Calculated properties

According to LDA, a (110)-oriented surface of ordered PbS0.8Se0.2 [I4/mmm, No. 139] (11.8 Å thick) has an electron affinity of 3.69 eV.

According to r2SCAN, a neutral As-on-P antisite defect in ordered AlP0.25As0.75 [Pmm2, No. 25] (32 atoms/cell) has a mean outward shift of the defect site's first shell of neighbours of 0.061 Å and a largest shift of a host atom of 0.061 Å.

At the MACE-MPA-0 (machine-learned potential) level, NaLi3Nb4N8 [R-3m] shows a formation energy of -0.85 eV per atom.

At the PBE0@PBE level, a (110)-oriented surface of B2 KCl [Pm-3m, No. 221] (10.6 Å thick) shows an electron affinity of 0.72 eV. As measured, KCl (Fm-3m) has an electron affinity of 0.6 eV (published photoelectric threshold minus luminescence-excitation gap).

At the PBE+D2 level, MgInAl2Si2 [Pmn21, No. 31] shows a density of states within about 0.4 eV of the Fermi level of 0.334 states/eV per atom.

At the rev-vdW-DF2 level, Hf2ZrSe6 [C2/m] (remark: doubtful: the gap is so narrow that the bands may be crossed or inverted) shows a theoretical smallest direct gap of 0.428 eV.

According to r2SCAN, ordered In0.5Ga0.5AlSe3 [Cm, No. 8] has a lattice constant a of 16.83 Å, a lattice constant b of 3.804 Å, a lattice constant c of 10.77 Å and a β of the conventional cell of 124.6 °.

According to PET-MAD-S 1.6 (machine-learned potential), the (110) surface of chalcopyrite MgSiN2 [I-42d] (4.9 Å film) has a surface energy of 2.21 J/m².

At the PBE level, a (11-20)-oriented surface of ordered AlP0.5As0.25Sb0.25 [R3m, No. 160] (10.1 Å thick) shows a surface energy of 0.62 J/m².

At the PBE level, the (100) surface of ZrGeO4 [I-4m2] (7.7 Å film) shows a mean distance to the nearest neighbour of 1.881 Å, a distance between the film's outermost nuclei of 6.223 Å and a shortest distance between two atoms of 1.775 Å.

According to PBEsol, TaNbP2O10 [P4mm] has a density of 4.919 g/cm³, a mean distance to the nearest neighbour of 1.612 Å, a lattice constant a of 6.459 Å, a lattice constant c of 4.012 Å, a mean distance from Ta to its 6 nearest neighbours of 1.989 Å and a mean distance from Nb to its 6 nearest neighbours of 1.989 Å.

At the PBE level, a neutral vacant Nb site (site 1 of 2) in TiTa3Nb2N6 [Pm, No. 6] (24-atom simulation cell, with respect to the elemental phases) (remark: doubtful: it includes the strain energy of another functional's geometry) shows a formation energy of 2.22 eV.

At the LDA level, Cd substituting for Al (next to 12 Al) in CuAl3 [P4/mmm] (1 in 24) shows a density of states within about 0.4 eV of the Fermi level of 0.344 states/eV per atom.

At the PBEsol level, a (001)-oriented surface of TiB [Pnma, No. 62] (4.5 Å thick) shows a mean distance to the nearest neighbour of 1.959 Å, a distance between the film's outermost nuclei of 3.308 Å and a shortest distance between two atoms of 1.748 Å.

At the PBE level, the (001) surface of Co3Cu2 [C2/m] (11.8 Å film) shows a net magnetic moment of 0.99 μB per atom.

According to r²SCAN+rVV10, the (001) surface of HfZr2CN2 [Immm] (4.9 Å film) has a density of states within about 0.2 eV of the Fermi level of 0.376 states/eV per atom.

At the PBE level, a (100)-oriented surface of HfO2 [P42/nmc, No. 137] (7.2 Å thick) shows a surface energy of 0.98 J/m².

At the PET-MAD-S 1.6 (machine-learned potential) level, a (001)-oriented surface of ε-FeSi [P213, No. 198] (8.8 Å thick) shows a surface energy of 2.68 J/m².

According to r²SCAN+rVV10, Mn at the Fe position in L12 Fe3Pt (16.7% Mn doping) has a density of states within about 0.4 eV of the Fermi level of 0.719 states/eV per atom, a spin polarisation near the Fermi level of -57.79 %, a net spin moment of the cell of 19.04 μB and a largest spin moment on one atom of 3.643 μB.

According to PBE, a neutral vacant Ga site (site 6 of 6) in Ga3PAs2 [P3m1, No. 156] (36 atoms/cell) has a mean outward shift of the defect site's first shell of neighbours of -0.260 Å and a largest shift of a host atom of 0.298 Å.

According to PBEsol, a (001)-oriented surface of PtSn4 [Ccce, No. 68] (12.8 Å thick) has a surface energy of 0.78 J/m².

At the PBEsol level, a (11-20)-oriented surface of ordered Ge0.75Si0.25 [R3m, No. 160] (hydrogen-terminated film, 8.0 Å thick) shows an electron affinity of 3.26 eV.

At the PBEsol level, the (100) surface of Si2CGe [Pmn21] (6.8 Å film) shows a mean distance to the nearest neighbour of 1.975 Å, a distance between the film's outermost nuclei of 6.191 Å and a shortest distance between two atoms of 1.804 Å.

According to MACE-MPA-0+D3(BJ) (machine-learned potential), Al at the Si position in ZrSiC2 [R3m, No. 160] (1-in-7 replacement) has a substitution energy of 0.14 eV.